Simulation summary

| Formula | Symmetry | System | Functional | Result | observed |
|---|---|---|---|---|---|
| NaMnSb | Cmcm | - | r2SCAN+rVV10 | calculated Eg 0.68 eV | - |
| Pb2InSbO6 | R3 | - | DFT (r2SCAN) | maximum eigenvalue of the hole effective-mass tensor 2.63 m0; splitting between the top two valence bands at the VBM 0.22 eV; minimum energy separation to the next conduction band for states near the CBM 3.96 eV; smallest separation ΔE_min to the next band for near-edge hole states 0.05 eV; splitting between the spin-up and spin-down conduction band minima 0.00 eV; abs(Ev↑ − Ev↓) 0.00 eV | - |
| K2AgPBr6 | R-3 | - | r2SCAN+rVV10, averaged at 300 K | mean hole effective mass mh* 0.40 m0 | - |
| YNi | Cmcm | - | DFT-PBE | ρ 6.04 g/cm3; energy above the lowest-energy combination of other phases -47 meV/atom; cohesive energy Ec 4.91 eV atom⁻¹; density of states at the Fermi level 0.80 per eV per atom | - |
| Yb2Pb | P63/mmc | - | DFT (r2SCAN) | ρ 10.53 g/cm3; energy above the lowest-energy combination of other phases -47 meV/atom; cohesive energy Ec 2.93 eV atom⁻¹; density of states at the Fermi level 0.58 per eV per atom | - |
| β-LuBO3 | - | - | DFT (r2SCAN) | enthalpy of formation -3.32 eV atom⁻¹ | - |
| PrAgSb2 | P4/nmm | - | a learned potential, at 300 K with vibrations, on a structure that the potential relaxed and DFT didn't | volume at room temperature from a machine-learned potential including vibrational effects 25.19 Å3/atom | - |
| Li3CuTiSe4 | P-42m | - | r2SCAN+rVV10 | ρ 3.71 g/cm3; energy above the lowest-energy combination of other phases 43 meV/atom; cohesive energy Ec 3.89 eV atom⁻¹ | - |
| Ra2YPaO6 | Fm-3m | - | DFT (r2SCAN) | minimum energy separation to the next conduction band for states near the CBM 0.52 eV; smallest separation ΔE_min to the next band for near-edge hole states 0.00 eV | - |
| Cs2TlIrBr6 | Fm-3m | - | DFT (r2SCAN) | calculated Eg (direct) 1.87 eV | - |
| CdSc2S4 thiospinel | - | temperature: 300, grain: 50 | Boltzmann equation in PET-MAD, on a structure that the potential relaxed and DFT didn't | direction-averaged lattice thermal conductivity at room temperature from the phonon BTE with a machine-learning interatomic potential 7.19 W/(m K); highest principal lattice thermal conductivity at room temperature from the Peierls–Boltzmann equation with a machine-learned force field 7.19 W/(m K); lattice thermal conductivity along the least conductive direction at room temperature (BTE, machine-learned potential) 7.19 W/(m K); MLIP-based Boltzmann-transport lattice thermal conductivity anisotropy (highest/lowest direction) at room temperature 1.00; MLIP-BTE average κ_lat at room temperature with no isotope scattering 7.25 W/(m K); mean relative phonon linewidth at room temperature (BTE, machine-learning potential) 1.4 % | - |
| ordered Hf0.5Ti0.5Ir3 | P4/mmm | - | DFT (r2SCAN) | net spin moment 0.00 Bohr magnetons per atom | - |
| ThP2 | I4mm | - | DFT (r2SCAN) | ρ 7.23 g/cm3; cohesive energy Ec 5.49 eV atom⁻¹; density of states at the Fermi level 0.362 per eV per atom | - |
| α-ZrI2 | - | - | r2SCAN, averaged at 300 K | mean hole effective mass mh* 0.85 m0 | - |
| BaS2O7 | C2 | - | DFT (r2SCAN) | enthalpy of formation -1.92 eV atom⁻¹ | - |
| LiNi2Al4 | P4/mmm | - | DFT-PBEsol | room-temperature resistivity 5.8 μΩ-cm | - |
| elpasolite Cs2KGaF6 | - | - | DFT (r2SCAN) | net spin moment 0.00 Bohr magnetons per atom | - |
| SrB2S4 | I422 | - | hybrid DFT (HSE06) | calculated Eg 3.54 eV | - |
| γ-Na2BeF4 | Pnma | - | r2SCAN+rVV10 | lowest optical phonon frequency at Γ 59 cm-1; maximum zone-center phonon frequency without the nonanalytic correction 866 cm-1 | - |
| Re2Cu8Al5 | I4/mmm | wavelength: 633, thickness: 10 | r2SCAN+rVV10 | minimum plasma energy over polarizations 1.96 eV; reflectance R at λ = 633 nm 56 %; quasi-static Q_LSPR (−ε1/ε2) at 633 nm 0.33; CIE 1976 lightness (L*) 75; a* (redness/greenness) 6; b* component in CIE L*a*b* color space 4 | - |
| SrCo4Si2P10 | Pnnm | - | DFT (r2SCAN) | net spin moment 0.00 Bohr magnetons per atom | - |
| LuNbN2 | P63/mmc | - | r2SCAN+rVV10 | calculated dE_g/d ln V 2.92 eV; pressure coefficient of the energy gap (dE_g/dp) -11.0 meV per GPa; calculated volume deformation potential of the minimum direct band gap 1.29 eV | - |
| SrLaNbO4 | I4mm | - | r2SCAN+rVV10 | current spin polarization (I_maj − I_min)/(I_maj + I_min) 0.0 %; root mean square Fermi velocity 4.30 10⁵ m/s; smallest principal plasma frequency 0.90 eV; resistivity–MFP product 35.4 10⁻¹⁶ Ω m²; resistivity–mean free path product along the most favorable axis 25.0 10⁻¹⁶ Ω m²; product of bulk resistivity and mean free path along the least favourable axis 205.2 10⁻¹⁶ Ω m² | - |
| CdSb2O6 | P-31m | - | an optimally tuned hybrid with spin-orbit coupling | calculated Eg 4.44 eV | optical gap = 3.48 eV (at an unstated temperature, from a diffuse-reflectance Tauc plot, on a powder) |